CsLi3TiS4 (space group No. 11) was studied in HSEsol, where its magnetic moment per atom equals 0.00 μ_B/atom. In the lab, MnSeO3 (Pnma) shows an ordered moment of 4.64 μB (perovskite, for Mn, 2.6 K, neutron powder diffraction). Within r2SCAN+U, manganese(II) selenite (MnSeO3) (space group No. 62) is found to have a maximum atomic magnetic moment μ_max of 4.27 μ_B, a net magnetization of 0.00 T and an energy of the lowest non-ferromagnetic order relative to the ferromagnetic state of -14 meV per magnetic atom. Ir2TaGa (space group I4/mmm) was studied in DFT-PBEsol, where its formation energy from the elements equals -0.58 eV/atom. Ni7B (space group No. 127) was studied in DFT-r2SCAN, where its formation energy from the elements equals -0.08 eV/atom. Within r2SCAN+rVV10, BaSrAg2Bi2 (space group No. 58) is found to have a computed band gap Eg of 0.00 eV. Mo2Fe3Si (space group No. 194) was studied in DFT-r2SCAN, where its bulk modulus B equals 219 GPa. ZrMo2O5 (space group No. 2) was studied in DFT-r2SCAN, where its volumetric mass density equals 6.48 g/cc, its signed distance to the hull of all other phases (positive above) equals 78 meV/atom, its atomization energy per atom equals 6.41 eV/atom and its Fermi-level density of states equals 0.13 per eV per atom. Within r2SCAN+U, perovskite potassium trifluoronickelate (space group No. 221) is found to have a formation energy from the elements of -2.67 eV/atom. Li2SrCr2Se5 (space group No. 1) was studied in DFT-r2SCAN, where its computed band gap Eg equals 1.12 eV. Au2MoO4(CO2) (space group I-4c2) was studied in r2SCAN+rVV10, where its formation energy from the elements equals -1.08 eV/atom. B2AsP (space group I-42d) was studied in r2SCAN+rVV10, where its rigidity modulus equals 155 GPa and its Young's modulus (Y) equals 351 GPa. Within DFT-r2SCAN, CrNbN (space group P4/nmm) is found to have a maximum atomic magnetic moment μ_max of 1.33 μ_B, a net magnetization of 0.00 T, an abs(P(EF)) of 0.00 % and an energy of the lowest non-ferromagnetic order relative to the ferromagnetic state of -49.9 meV per magnetic atom. YThCrCoSi4(102) (space group No. 59) was studied in DFT-r2SCAN, where its surface energy equals 1.69 J m⁻². Cu5BO3Se (space group P1) was studied in r2SCAN+rVV10, where its computed band gap Eg equals 0.06 eV. Within DFT-r2SCAN, Y3Fe4Ge2Si4 (space group No. 65) (remark: the magnetic order is undecided) is found to have a magnetic moment per atom of 0.00 μ_B/atom. Experiment gives BaSO4 (Pnma) a volume of 14.44 Å³/atom (293 K, diffraction). barium sulphate (BaSO4) (space group No. 62) was studied in DFT-r2SCAN, where its volume equals 14.5 A^3/atom. Within DFT-HSE06, CsTlO2 (space group No. 122) is found to have a computed band gap Eg of 1.78 eV. Al2SiTe (space group I-42d) was studied in r2SCAN+rVV10, where its rigidity modulus equals 33 GPa and its Young's modulus (Y) equals 83 GPa. Within r2SCAN+rVV10, PdIn2SiSe6 (space group P2/c) is found to have a volumetric mass density of 5.39 g/cc, a signed distance to the hull of all other phases (positive above) of -4 meV/atom and an atomization energy per atom of 3.65 eV/atom. Li9La2As5(10-12) (space group No. 186) was studied in DFT-r2SCAN (remark: perhaps lowered by a distortion), where its surface energy equals 0.82 J m⁻². Within DFT-r2SCAN, SrCrCoPdP3 (space group No. 62) is found to have a formation energy from the elements of -0.61 eV/atom. In2SnO2 (space group No. 139) was studied in r2SCAN+rVV10, where its volume equals 18.4 A^3/atom. Fe3Pd2Pt (space group Cmmm) was studied in r2SCAN with spin-orbit coupling in second variation, where its orbital magnetic moment of the most magnetic atom (r2SCAN) equals 0.055 μ_B. When Sr2YFe3O8 (P4/mmm) is measured, the volume is 12.52 Å³/atom (diffraction). Sr2YFe3O8 (space group No. 123) was studied in DFT-r2SCAN, where its volume equals 12.3 A^3/atom.